crystal, symmetry, method, compression modulus [GPa], experiment
ScPd2Sn2, Pmmn, r2SCAN, 107, -
Cr9CoB6, I4/m, PBEsol, 317, -
Bi2SiO5, Cmc21, r2SCAN+rVV10, 87, "Bi2SiO5 (monoclinic ferroelectric, Cc): bulk modulus 69 GPa (300 K, high-pressure synchrotron powder XRD)"
GdSnSbO6, P312, r2SCAN, 153, -
Mo16Ni31Sn, Fmm2, r2SCAN, 249, -
Mn2Ir, I4/mmm, r2SCAN, 136, -
BaCaAg3, Cmcm, r2SCAN+rVV10, 39, -
KSmS2, R-3m, r2SCAN+rVV10, 47, -